Calculated properties

* BeZnS2 in R3m, no. 160: PBEsol (remark: doubtful) extraordinary minus ordinary refractive index 0.035
* PbGeO2 in Cm, no. 8: rev-vdW-DF2 mean bond length between the Pb site and its 4 nearest neighbours 2.405 Å
* AgBiSe2 in P4/mmm, no. 123: PBEsol lattice parameter a 4.121 Å, lattice parameter c 5.668 Å, volumetric mass density 8.190 g cm⁻³, mean NN distance 2.834 Å, d_min(Bi–any atom) 2.834 Å [lab value: AgBiSe2 (P-3m1): density 7.95 g/cm³ (300 K, X-ray density)]
* Te in C2/m, no. 12: PBE (remark: doubtful: it relaxed to a cell whose proportions differ from the given one's by over 8%) electronic DOS in a window of about ±0.2 eV centered on the Fermi energy 0.449 states/eV per atom, Fermi-surface average of vF 7.204 10⁵ m/s
* LaTaO4 in P-4m2, no. 115, on the lattice of YTaO4: HSE06 theoretical electronic band gap 3.20 eV
* LiMnO2 in Fddd, no. 70, -2.25% biaxial strain in the (001) plane, other dimensions held: RPBE largest atomic spin magnetic moment 3.337 μB [lab value: unstrained LiMnO2 (Pmmn): ordered moment 3.69 μB (for Mn, 11 K, neutron powder diffraction)]
* Sn2ZnO3 in C2/m, no. 12, +1% biaxial strain in the (001) plane: HSE06@PBE theoretical electronic band gap 1.94 eV
* In2GaPAs2 in Imm2, no. 44, +1% biaxial strain in the (100) plane: MACE-MPA-0 (machine-learned potential) V/N 27.0 Å³ per atom
* TaMn2 in P63/mmc, -0.8% biaxial strain in the (0001) plane: LDA electronic DOS in a window of about ±0.4 eV centered on the Fermi energy 1.409 states/eV per atom
* Hf3TiO8 in Pmm2: PBEsol V/N 10.7 Å³ per atom
* LaRhGe3 in I4mm, no. 107, +1% biaxial strain in the (001) plane: r2SCAN electronic DOS in a window of about ±0.2 eV centered on the Fermi energy 0.331 states/eV per atom, ΔE vs. the undeformed cell 2.146 meV/atom, average of the two in-plane principal stresses (tension taken as positive) 1.748 GPa
* Cd3Ga2SnO8 in Cm, no. 8, +2.4% biaxial strain in the (001) plane: LDA lattice parameter a 18.43 Å, b-axis lattice constant 3.395 Å, lattice parameter c 5.730 Å, volumetric mass density 6.768 g cm⁻³, mean NN distance 2.023 Å, shortest center-to-vertex distance in the Cd coordination polyhedron 2.144 Å
* MnCoTe2 in P-3m1: PBEsol (remark: doubtful: it relaxed to a cell whose proportions differ from the given one's by over 8%) magnetization M 0.76 μB/atom
* Co2Pd in I4/mmm, no. 139: r2SCAN magnetization M 1.38 μB/atom
* SnSi3C4 in P3m1, no. 156, +1.5% biaxial strain in the (0001) plane: PBE V/N 12.2 Å³ per atom
* HfTiNbN3 in P3m1, no. 156, -2.4% biaxial strain in the (0001) plane: PBE out-of-plane strain ε⊥ for the (0001) orientation 2.409 %
* MgLa2TiO6 in P4/mmm, no. 123: PBEsol theoretical min. direct gap 1.854 eV
* B2 RbI: PBE V/N 45.4 Å³ per atom [lab value: RbI (Fm-3m): volume 49.21 Å³/atom (diffraction)]
* CuAlGaSe4 in I-4: r2SCAN V/N 23.4 Å³ per atom
* MoTi7N8 in P2/m, no. 10: PET-OMAD-S (machine-learned potential) bulk modulus B 283 GPa
* HfVN2 in Pmmm, no. 47: SevenNet-0 (machine-learned potential) bulk modulus B 287 GPa
* AgTlSe in Pnma, no. 62: LDA (remark: doubtful: the gap is so narrow that the bands may be inverted) CBM effective mass 0.16 m_e
* LiAu2 in P-3m1, no. 164, +3.6% biaxial strain in the (0001) plane: PBEsol V/N 16.5 Å³ per atom
* MnSiSb2 in P3m1, no. 156, +1.5% biaxial strain in the (0001) plane: PBEsol electronic DOS in a window of about ±0.2 eV centered on the Fermi energy 0.472 states/eV per atom, Fermi-surface average of vF 4.271 10⁵ m/s, spin polarisation in the vicinity of the Fermi level -33.96 %, largest atomic spin magnetic moment 3.353 μB
* NdOBr in Cmme, +0.75% uniaxial strain along [100]: PBE0 largest atomic spin magnetic moment 2.837 μB
* CoPd in R-3m, no. 166, -0.5% uniaxial strain along [0001]: PBEsol lattice parameter a 2.645 Å, lattice parameter c 12.65 Å, volumetric mass density 10.75 g cm⁻³, mean NN distance 2.603 Å, shortest center-to-vertex distance in the Pd coordination polyhedron 2.603 Å, maximum distance from Pd to its first-shell neighbors 2.645 Å
* Hf2SnSiO8 in I-4m2, no. 119, +1.5% biaxial strain in the (001) plane: LAK CBM effective mass 0.57 m_e
* Sn2SSe3 in P3m1, at 1.5 GPa: PBE+D3(BJ) theoretical min. direct gap 0.887 eV
* YLuO3 in P3m1, no. 156, +2.4% uniaxial strain along [0001]: PBEsol V/N 12.9 Å³ per atom
* B-Nb2O5 in C2/c: PBE+D2 (remark: doubtful: it includes the strain energy of another functional's geometry) formation energy -2.70 eV atom⁻¹ [lab value: Nb2O5 (phase not stated): formation enthalpy -1899.5 kJ/mol (powder, 298.15 K)]
* Ge2S2TeSe, two-dimensional crystal, -0.8% biaxial strain in its plane: PBE electronic DOS in a window of about ±0.2 eV centered on the Fermi energy 0.326 states/eV per atom, ΔE vs. the undeformed cell 1.467 meV/atom, average in-plane stress σ2D (+ tensile, − compressive) -0.777 N/m
* WMoO5 in I4mm, no. 107, at 5 GPa: PBEsol V/N 16.9 Å³ per atom